B2 cobalt monoaluminide [Pm3̄m, No. 221] by PET-OMat-S (machine-learned potential) (remark: without LO-TO splitting) -> ω_max(Γ) 326 cm^-1
HoFe₃Cu₂ [P6/mmm, No. 191] by MACE-MPA-0 (machine-learned potential) (remark: without LO-TO splitting) -> ω_max(Γ) 249 cm^-1
Hf₃Ta₂N₅ [C2/m, No. 12] by PET-OMAD-S (machine-learned potential) (remark: without LO-TO splitting) -> ω_max(Γ) 585 cm^-1
Li₂ZnTi₃O₈ [P2₁3, No. 198], biaxial ε∥ = +1.6%, (001) plane by r2SCAN meta-GGA (remark: without LO-TO splitting) -> ω_max(Γ) 727 cm^-1
BaHfSn₂O₆ [P4mm, No. 99] by MACE-MPA-0 (machine-learned potential) (remark: without LO-TO splitting) -> ω_max(Γ) 694 cm^-1
GaIn₃P₂Sb₂ [Amm2, No. 38] by PET-OMAD-S (machine-learned potential) (remark: without LO-TO splitting) -> ω_max(Γ) 288 cm^-1
Hf₂ZrSnO₈ [I4̄2m, No. 121] by DFT (PBEsol) (remark: without LO-TO splitting) -> ω_max(Γ) 699 cm^-1
Cu2MoSe4 [I-42m] by rev-vdW-DF2 (remark: without LO-TO splitting) -> ω_max(Γ) 326 cm^-1
carbon oxysulfide [R3m, No. 160] by rVV10 (remark: without LO-TO splitting) -> ω_max(Γ) 1962 cm^-1 [observed: COS (R3m): highest zone-centre phonon 2004 cm⁻¹ (film, 65 K, infrared transmission at normal incidence)]
CeScNi₂Bi₂ [P4̄m2, No. 115] by PET-OMat-S (machine-learned potential) (remark: without LO-TO splitting) -> ω_max(Γ) 178 cm^-1
ScIrSi₃ [I4mm, No. 107] by PET-OMat-S (machine-learned potential) (remark: without LO-TO splitting) -> ω_max(Γ) 448 cm^-1
InAu₂Sb [P2₁/m, No. 11] by PET-OMat-S (machine-learned potential) (remark: without LO-TO splitting) -> ω_max(Γ) 131 cm^-1
Ag₆HgGa [P4/mmm, No. 123] by DFT (PBEsol) (remark: without LO-TO splitting) -> ω_max(Γ) 165 cm^-1
Ca2HgO2Cl2 [C2/m] by MACE-MPA-0+D3(BJ) (machine-learned potential) (remark: without LO-TO splitting) -> ω_max(Γ) 598 cm^-1
EuNiSnGe₂ [I4mm, No. 107] by SevenNet-l3i5 (machine-learned potential) (remark: without LO-TO splitting) -> ω_max(Γ) 242 cm^-1
Au₃Mg₄ [I4/mmm, No. 139] by PET-OMat-S (machine-learned potential) (remark: without LO-TO splitting) -> ω_max(Γ) 275 cm^-1
C₂H₆N₄Se₂ [P2₁/c, No. 14], external pressure of 4.5 GPa by HSE06+D3 (remark: without LO-TO splitting) -> ω_max(Γ) 3443 cm^-1
Ag₂TlFeS₄ [I4̄, No. 82] by PET-OMat-S (machine-learned potential) (remark: without LO-TO splitting) -> ω_max(Γ) 315 cm^-1
CaNi2AlSi [I-4m2] by MACE-MPA-0 (machine-learned potential) (remark: without LO-TO splitting) -> ω_max(Γ) 292 cm^-1
GaAl4Sb2As3 [I-4m2] by DFT (PBEsol) (remark: without LO-TO splitting) -> ω_max(Γ) 360 cm^-1
Sc₄PbAsTe₂ [P2/m, No. 10] by DFT (PBEsol) (remark: without LO-TO splitting) -> ω_max(Γ) 236 cm^-1
VNi7Ge2 [I4/mmm] by MACE-MPA-0 (machine-learned potential) (remark: without LO-TO splitting) -> ω_max(Γ) 270 cm^-1
carbon dioxide [P4₂/mnm, No. 136], external pressure of 2 GPa by PBEsol+D3 (remark: without LO-TO splitting) -> ω_max(Γ) 2341 cm^-1 [observed: CO2 (alpha-CO2 (cubic), Pa-3): highest zone-centre phonon 2344 cm⁻¹ (film, 65 K, infrared transmission spectroscopy)]
Zr3PtPdNiCd3 [P-62m] by MACE-MPA-0 (machine-learned potential) (remark: without LO-TO splitting) -> ω_max(Γ) 204 cm^-1
Ta4Al23 [P63/mmc], on the lattice of V4Al23 by r2SCAN meta-GGA (remark: without LO-TO splitting) -> ω_max(Γ) 491 cm^-1
BaCu₃O₄ [Pm3̄n, No. 223] by SevenNet-l3i5 (machine-learned potential) (remark: without LO-TO splitting) -> ω_max(Γ) 535 cm^-1
Na₂ZnSiSe₄ [I4̄, No. 82] by DFT (PBEsol) (remark: without LO-TO splitting) -> ω_max(Γ) 415 cm^-1
La₂Sc₃Ga₂N₇ [I4mm, No. 107] by MACE-MPA-0 (machine-learned potential) (remark: without LO-TO splitting) -> ω_max(Γ) 646 cm^-1
Sr₆SiGeO₂ [P4/mmm, No. 123] by DFT (PBEsol) (remark: without LO-TO splitting) -> ω_max(Γ) 375 cm^-1
CaSnCl₆ [P312, No. 149] by DFT (PBEsol) (remark: without LO-TO splitting) -> ω_max(Γ) 301 cm^-1
CS14 [R-3m] by r2SCAN+D3(BJ) (remark: without LO-TO splitting) -> ω_max(Γ) 1552 cm^-1
Ga₂AlPTe₃ [Cm, No. 8] by DFT (PBEsol) (remark: without LO-TO splitting) -> ω_max(Γ) 383 cm^-1